When BaSrZr2O6 (space group Pmm2) is calculated with DFT-PBEsol, the computed direct band gap is 3.449 eV.

When WO3 (space group P4/nmm) (+1% uniaxial strain along [110]) is calculated with DFT-PBEsol, the volume per atom is 14.0 Å3/atom. Experimentally, unstrained WO3 (P4/nmm) has a volume of 13.83 Å³/atom (diffraction).

When Pt3Al (space group Pm-3m) (-1.6% biaxial strain in the (001) plane) is calculated with DFT-PBEsol, the volume per atom is 14.3 Å3/atom.

When a two-dimensional structure of TiSn2S3Se3 (+1% uniaxial strain along a shortest lattice vector, other dimensions held) is calculated with hybrid DFT (HSE06), the computed band gap Eg is 0.87 eV.

When HFeSe2 (space group Pnnm) is calculated with DFT (LDA), the a-axis length is 5.173 Å, the unit-cell parameter b is 5.742 Å, the c lattice constant is 3.579 Å, the ρ_calc is 6.709 g/cm3, the mean distance to the closest neighbouring atom is 1.861 Å and the shortest center-to-vertex distance in the Se coordination polyhedron is 1.699 Å.

We ran MACE-MPA-0 (machine-learned potential) on VMnP (space group P4/nmm) (+2% biaxial strain in the (110) plane) and found that its volume per atom is 12.2 Å3/atom.

When BaCaHf2O6 (space group I-42m) is calculated with DFT-PBEsol, the volume per atom is 13.5 Å3/atom.

We ran SevenNet-l3i5 (machine-learned potential) on Pd3HgCd3Sn (space group Pm) (+1% biaxial strain in the (100) plane) and found that its E_strained − E_unstrained is 1.189 meV per atom and its mean in-plane normal stress in the tension-positive convention is 0.979 GPa.

When WHf2SiO8 (space group Pm) is calculated with DFT-PBEsol, the formation energy from the elements is -2.85 eV per atom.

When Hg3ZnTe4 (space group P-4m2) is calculated with PET-OMAD-S (machine-learned potential), the incompressibility is 42 GPa.

When HfZrSe4 (space group C2/m) (-3% uniaxial strain along [100]) is calculated with PBE+D3(BJ), the a-axis length is 13.31 Å, the unit-cell parameter b is 3.747 Å, the c lattice constant is 6.428 Å, the ρ_calc is 6.789 g/cm3, the mean distance to the closest neighbouring atom is 2.666 Å and the shortest center-to-vertex distance in the Se coordination polyhedron is 2.661 Å.

We ran DFT-PBEsol on CuPt-ordered InGaSb2 (-2% uniaxial strain along [11-20]) and found that its a-axis length is 4.469 Å, its c lattice constant is 22.01 Å, its ρ_calc is 5.682 g/cm3, its mean distance to the closest neighbouring atom is 2.685 Å, its shortest center-to-vertex distance in the In coordination polyhedron is 2.767 Å and its largest In–ligand distance in the first coordination shell is 2.816 Å.

We ran vdW-DF-cx on BaCaSn2O6 (space group P4/mmm) (remark: doubtful: it includes the strain energy of another functional's geometry) and found that its formation energy from the elements is -2.28 eV per atom.

When Sn2S2SeTe (space group P3m1) (P3m1 order with 20% unlike pairs) is calculated with DFT (LDA) (remark: doubtful: it includes the strain energy of another functional's geometry), the relative energy taking the P3m1 atomic ordering with 40% unlike-species pairs as zero is -1.706 meV per atom.

When HfSi5C6 (space group P3m1) is calculated with DFT (r2SCAN), the formation energy from the elements is -0.25 eV per atom.

We ran DFT (r2SCAN) on Zr2CSn MAX phase (+1.5% biaxial strain in the (0001) plane) and found that its volume per atom is 18.5 Å3/atom.

When InB2N3 (space group P-6m2) is calculated with r2SCAN+rVV10, the density of states within about 0.4 eV of the Fermi energy is 0.301 states/eV per atom.

When TiMo (space group Imma) is calculated with EAM (force field), the volume per atom is 16.5 Å3/atom.

When ScGaAl2N4 (space group P-42m) is calculated with PET-OMAD-S (machine-learned potential), the incompressibility is 176 GPa.

When Zr3SiGe2O12 (space group P2) is calculated with DFT-PBEsol (remark: doubtful: it includes the strain energy of another functional's geometry), the formation energy from the elements is -2.59 eV per atom.

We ran DFT (LDA) on Ga2PBi (space group R3m) and found that its volume per atom is 24.9 Å3/atom.

When MgSnO2 (space group P3m1) is calculated with DFT-PBEsol, the density of states within about 0.4 eV of the Fermi energy is 0.116 states/eV per atom.

When Zn3HgSe4 (space group Pm) (-0.5% biaxial strain in the (010) plane) is calculated with DFT-PBEsol, the computed direct band gap is 0.462 eV.

We ran DFT (r2SCAN) on Zr5CN4 (space group C2/m) (+1.6% biaxial strain in the (100) plane) and found that its largest Zr–ligand distance in the first coordination shell is 2.371 Å and its strain perpendicular to the (100) plane is -0.991 %.